First-principles data

Formula; Symmetry; Case; Method; Remark; Result; measured
orthorhombic LuCuSe₂ (lutetium copper selenide); #62; -; HSE06; -; calculated least direct gap 2.29 eV; -
Ca5Y4Ge10; Amm2; -; r2SCAN; -; "density 4.80 g/cm³; energy above competing phases 26 meV/atom; cohesive energy 4.25 eV/atom; states at Fermi level 0.31 per eV per atom"; -
cubic Si₄CS₆; #216; -; evGW0; -; calculated band gap 3.10 eV; -
tetragonal Ni₃Al₂Si₃ (nickel aluminum silicide); #129; (2 0 3) face, NSP calculation; r2SCAN; -; surface energy 1.57 J/m²; -
In3AsP2; Cc; -; G0W0@r2SCAN (with r2SCAN's spin-orbit coupling added); -; "calculated least direct gap by G0W0 with spin-orbit coupling 0.99 eV; calculated excess of the least direct gap over the band gap by G0W0 with spin-orbit coupling 0.00 eV"; -
cubic KMoO₃ (potassium molybdenum oxide); #221; -; r2SCAN+rVV10; the magnetic order is undecided; "largest atomic moment 0.07 μB; magnetisation 0.03 T; size of the spin polarisation at Fermi level 3 %; lead of parallel spins over the best other order 0.0 meV per magnetic atom"; -
Cu17AlP9; I-4m2; (301) surface, slab: large; r2SCAN; -; "adsorption energy of H2O by r2SCAN -0.97 eV; adsorption energy of NH3 by r2SCAN -1.43 eV; adsorption energy of H2O less that of NH3 by r2SCAN 0.46 eV"; -
rhombohedral NaZr₃N₄ (sodium zirconium nitride); #166; (011̄8) face; r2SCAN; -; surface energy 1.26 J/m²; -
tetragonal ordered RhIn₀.₅Al₀.₅; #123; (1 1 0) face; r2SCAN; -; surface energy 1.69 J/m²; -
orthorhombic ordered In₀.₅Ga₀.₅Sb; #33; (1 0 0) face; r2SCAN; -; surface energy 0.42 J/m²; -
orthorhombic magnesium bismuthate; #60; -; HSE06; -; calculated least direct gap 0.72 eV; Bi2MgO6 (P42/mnm): band gap = 1.8 eV (approximate, n-type conducting)
rhombohedral RhAsSe; #148; -; HSE06; -; "calculated least direct gap 0.99 eV; calculated band gap with spin-orbit coupling 0.64 eV"; -
tetragonal LiMnAl₂ intermetallic; #123; -; r2SCAN; -; "largest atomic moment 3.16 μB; magnetisation 0.00 T; size of the spin polarisation at Fermi level 0.00 %; lead of parallel spins over the best other order -50 meV per magnetic atom"; -
beta-silver(I) iodide; #186; -; HSE06; -; "calculated least direct gap 2.53 eV; calculated band gap with spin-orbit coupling 2.25 eV"; band gap = 2.8 eV
cubic PtCd intermetallic; #198; (1 1 0) face; r2SCAN; -; work function 4.37 eV; -
rhombohedral HfMgGe₃O₉; #148; neutral oxygen vacancy; r2SCANh; -; change of the net moment by a vacancy 0.00 μB; -
ilmenite-type zinc metagermanate; -; -; r2SCANh; -; volume 9.8 Å³ per atom; -
tetragonal Ru₄Zn₂Si₃ (ruthenium zinc silicide); #139; (0 0 1) face; r2SCAN; -; work function 3.99 eV; -
rhombohedral Zn₃W₃O₈ (zinc tungsten oxide); #166; -; r2SCAN; -; net moment 0.00 μB per atom; -
hexagonal NaMg₄Al intermetallic; #187; -; r2SCAN+rVV10; -; "density 1.81 g/cm³; cohesive energy 1.95 eV/atom; states at Fermi level 0.405 per eV per atom"; -
monoclinic Pd₁₆B₃ (palladium boride); #15; (4 0 1̄) face; r2SCAN; -; surface energy 1.62 J/m²; -
orthorhombic ordered Ga₀.₇₅Al₀.₂₅N; #36; carbon substitutional on nitrogen; r2SCAN+rVV10, against HSE06's band edges; -; "defect's donor level, below the conduction-band bottom 3.26 eV; defect's acceptor level, above the valence-band top 1.19 eV; defect's deepest level, from the nearer band edge 1.19 eV; peak energy of the acceptor's emission 2.14 eV; defect's classical barrier to capture 2.46 eV"; -
monoclinic aluminium sulfide; #12; (1 0 0) face; DD-RSH-CAM, as a correction to r2SCAN; -; "ionisation energy by DD-RSH-CAM at the most stable face 7.10 eV; electron affinity by DD-RSH-CAM 3.97 eV"; -
orthorhombic CaNiAs (calcium nickel arsenide); #62; -; r2SCAN; -; net moment 0.00 μB per atom; -
cubic NiCu₆Zn₈ intermetallic; #221; -; r2SCAN; -; bulk modulus 126 GPa; -
monoclinic Cd₄S₄HCl; #11; -; HSE06+D3; -; net moment 0.00 μB per atom; -
Al2GeO5; Cc; (100) surface; r2SCAN; may be polar; surface energy 1.77 J/m²; -
tetragonal Co₃NiPt₄ intermetallic; #99; (1 1 1) face; r2SCAN; -; surface energy 2.04 J/m²; -
Ir2Zn11; I-43m; -; r2SCAN; -; net moment 0.00 μB per atom; -
monoclinic BaMn₃O₆ (barium manganese oxide); #12; -; r2SCAN; the magnetic order is undecided; "largest atomic moment 3.17 μB; magnetisation 0.39 T; size of the spin polarisation at Fermi level 34 %; lead of parallel spins over the best other order -21 meV per magnetic atom"; -
hexagonal molybdenum dinitride; #194; -; r2SCAN; -; bulk modulus 349 GPa; MoN2 (3-layer polytype, R3m): bulk modulus = 77 GPa (powder, 300 K, synchrotron XRD in diamond-anvil cell)
cubic BiMg₃I₃ (bismuth magnesium iodide); #214; -; r2SCAN+rVV10; -; energy of formation -0.77 eV per atom; -